We ran DFT (PBEsol) on RbLiZrF6 in P312 (on the lattice of CsLiZrF6) (remark: without LO-TO splitting) and found that its ω_max(Γ) is 559 cm⁻¹.

We ran PET-OMAD-S (machine-learned potential) on tetragonal BaAlCuAs2 in I-4m2 (remark: without LO-TO splitting) and found that its ω_max(Γ) is 342 cm⁻¹.

When BiCuSeO in P4/nmm (+0.75% biaxial strain in the (001) plane) is calculated with DFT (PBEsol) (remark: without LO-TO splitting), the ω_max(Γ) is 407 cm⁻¹.

We ran PET-OMat-S+D3(BJ) (machine-learned potential) on tetragonal CaSiN2 in I-42d (remark: without LO-TO splitting) and found that its ω_max(Γ) is 905 cm⁻¹.

We ran PET-OMat-S (machine-learned potential) on SrV2O6 in C2/m (on the lattice of BaV2O6) (remark: without LO-TO splitting) and found that its ω_max(Γ) is 928 cm⁻¹.

When MnNi7 in Fm-3m is calculated with MEAM (force field) (remark: without LO-TO splitting), the ω_max(Γ) is 328 cm⁻¹.

When L12 TiPd3 is calculated with SevenNet-l3i5 (machine-learned potential) (remark: without LO-TO splitting), the ω_max(Γ) is 213 cm⁻¹.

We ran DFT-LDA on cubic Zn2Si in Fm-3m (remark: without LO-TO splitting) and found that its ω_max(Γ) is 257 cm⁻¹.

We ran rVV10 on Sn3ZnO4 in Amm2 (-3% biaxial strain in the (001) plane) (remark: without LO-TO splitting) and found that its ω_max(Γ) is 524 cm⁻¹.

When cubic BaSi2 in P4332 ((111) plane strained biaxially by +1%) is calculated with r2SCAN meta-GGA (remark: without LO-TO splitting), the ω_max(Γ) is 345 cm⁻¹. When BaSi2 (orthorhombic, Pnma) is measured, the highest zone-centre phonon is 486 cm⁻¹ (film, Raman microscopy).

When trigonal Sr2GeN2F2 in P-3m1 is calculated with r²SCAN+D3(BJ) (remark: without LO-TO splitting), the ω_max(Γ) is 1019 cm⁻¹.

When monoclinic SiCO2Cl in C2/m is calculated with DFT (PBEsol) (remark: without LO-TO splitting), the ω_max(Γ) is 1666 cm⁻¹.

We ran DFT (PBEsol) on CuBiTe in Pmn21 (remark: without LO-TO splitting) and found that its ω_max(Γ) is 176 cm⁻¹.

When orthorhombic CoPd5 in Cmmm is calculated with HSE06 hybrid DFT (remark: without LO-TO splitting), the ω_max(Γ) is 219 cm⁻¹.

We ran DFT (PBEsol) on tetragonal ScAuAg in I4mm ([110] axis strained uniaxially by +1%) (remark: without LO-TO splitting) and found that its ω_max(Γ) is 224 cm⁻¹.

We ran HSE06 hybrid DFT on tetragonal BaNa2Y in P4/mmm (using the BaCa2Y cell parameters) (remark: without LO-TO splitting) and found that its ω_max(Γ) is 137 cm⁻¹.

We ran DFT (PBEsol) on Rb2TaNbO6 in Amm2 (remark: without LO-TO splitting) and found that its ω_max(Γ) is 773 cm⁻¹.

When tetragonal HgTe in P42/mnm ((001) plane strained biaxially by +1%) is calculated with DFT (PBEsol) (remark: without LO-TO splitting), the ω_max(Γ) is 136 cm⁻¹. In experiments on HgTe (zinc blende, F-43m), the highest zone-centre phonon is 116 cm⁻¹ (film, 1.5 K, resonant Raman scattering).

We ran PET-OMAD-S (machine-learned potential) on tetragonal NbWRu6Si4 in I4/mmm (uniaxial [001] strain of +1%, laterally clamped) (remark: without LO-TO splitting) and found that its ω_max(Γ) is 396 cm⁻¹.

When orthorhombic AuF2 in Cmce ([001] axis strained uniaxially by -1%) is calculated with r²SCAN+D3(BJ) (remark: without LO-TO splitting), the ω_max(Γ) is 493 cm⁻¹.

We ran r2SCAN meta-GGA on NbNi5 in F-43m (at 6 GPa) (remark: without LO-TO splitting) and found that its ω_max(Γ) is 474 cm⁻¹.

When hexagonal LaCuIn in P63/mmc is calculated with MACE-MPA-0 (machine-learned potential) (remark: without LO-TO splitting), the ω_max(Γ) is 151 cm⁻¹.

We ran HSE06 hybrid DFT on BaAuGe3 in I4mm (remark: without LO-TO splitting) and found that its ω_max(Γ) is 204 cm⁻¹.

When orthorhombic ordered Bi2Te1.5S1.5 in Pmn21 (under +0.75% shear between [010] and [100]) is calculated with rVV10 (remark: without LO-TO splitting), the ω_max(Γ) is 251 cm⁻¹.